First-principles data

PbTi2SnO6 in P4mm, (110) biaxial strain, ε∥ = +1.5%, ε⊥ = 0; HSEsol; calculated smallest direct gap: 2.990 eV
La2ScAlO6 in R-3; HSEsol; calculated smallest direct gap: 6.167 eV
ZrHfC2 in R-3m, on the lattice of ZrTaC2; DFT (PBEsol) (remark: without LO-TO splitting); top optical phonon: 726 cm⁻¹
ZrSn2S6 in C2/m, (001)-plane biaxial strain: -2.25%; DFT-LDA; mean electron mass: 0.64 electron masses
YInGa2O6 in Cm, +2.4% uniaxial deformation along [100]; DFT (PBE) (remark: doubtful); hole mass (harmonic mean over directions): 1.583 m_e
AlCu in P-6m2, ε = +2% along [1-100], all other strain components zero; DFT-LDA (remark: doubtful); uniaxial stress, positive in tension: 3.735 GPa
4H-Ge in P63/mmc, +2.4% biaxial strain in the (0001) plane, other dimensions held; Tersoff (force field); lowest optical phonon at the zone centre (negative if imaginary): 72.45 cm⁻¹
AlTaTe4 in P-6m2; PBE+rVV10L; density of states within about 0.4 eV of the Fermi level: 0.666 states/eV per atom
Li2NbBiO6 in R3; DFT (PBE); volume: 12.3 Å³ per atom
Ca2SnPBr3 in P4/mmm; MS2; volume: 29.5 Å³ per atom
delafossite CuRhO2 in R-3m, (0001)-plane biaxial strain: +1.2%; DFT (PBEsol); calculated smallest direct gap: 0.947 eV
LaScO3 in P3m1; DFT-LDA; calculated band gap: 3.43 eV [experimental value: LaScO3 (Pnma): band gap 6.0 eV (onset of optical conductivity)]
rutile VO2; DFT-LDA; net moment: 0.32 μB per atom
MgYAuPb in F-43m, (001)-plane biaxial strain: +2%; MS2; mean in-plane stress, positive in tension: 1.698 GPa
Hf2TiNbN4 in Pmmm; DFT (PBEsol); lattice constant a: 3.104 Å; lattice constant b: 4.402 Å; lattice constant c: 6.245 Å; density: 10.78 g/cm³; mean distance to the nearest neighbour: 2.182 Å
kieserite-type MgH2SeO5 in C2/c; DFT (r2SCAN) (remark: without LO-TO splitting); top optical phonon: 3304 cm⁻¹